- Si₂N₂O (space group Cmc2₁): SevenNet-0 (machine-learned potential) volume per atom 12.2 Å3/atom [experimental value: volume 11.70 Å³/atom (diffraction)]
- LiBa₂CuO₄ (space group P4/mmm): r2SCAN+rVV10 volume per atom 15.0 Å3/atom
- ordered In₀.₅Ga₀.₅BN₂ (space group I4̄2m): r2SCAN+rVV10 me* 0.28 m_e
- InAl₂B₂N₅ (space group Imm2): DFT-PBEsol formation energy -0.80 eV/atom
- TiNbAl₆ (space group C2/m): DFT-PBEsol electronic density of states near the Fermi level (within about 0.2 eV) 0.332 states/eV per atom, VRH shear modulus G 100.9 GPa, Young's modulus E in the Hill approximation 237.4 GPa, VRH Poisson's ratio 0.176, longitudinal sound speed in the polycrystalline material 7.991 km s⁻¹, transverse wave speed cT in a polycrystalline solid 5.008 km s⁻¹
- Ba₂TiOS₃ (space group Immm): PBEsol+U (remark: without LO-TO splitting) highest Γ-point phonon frequency 330 1/cm
- Pt4S2Se5Te (space group P3m1), +1.5% biaxial strain in the (0001) plane: TM electronic density of states near the Fermi level (within about 0.4 eV) 0.279 states/eV per atom
- Hf₂ZrNbN₄ (space group P6̄m2): AM05 calculated band gap 0.00 eV
- Y₂ZrAs₃ (space group I4/mmm): DFT-r2SCAN volume per atom 23.0 Å3/atom
- ordered AlP₀.₄As₀.₄Sb₀.₂ (space group R3m), under 3 GPa pressure: DFT-r2SCAN cell length a 3.974 Å, unit cell dimension c 48.85 Å, ρ_calc 3.492 g/cm3, nearest-neighbor distance averaged over all atoms 2.402 Å, minimum first-shell coordination distance d_min of As 2.429 Å, longest As bond length in the first coordination shell 2.433 Å
- BaZnAsH (space group P3m1): rSCAN calculated minimum direct band gap 1.501 eV
- Zn2AlBiO6 (space group R3): OFR2 me* 0.23 m_e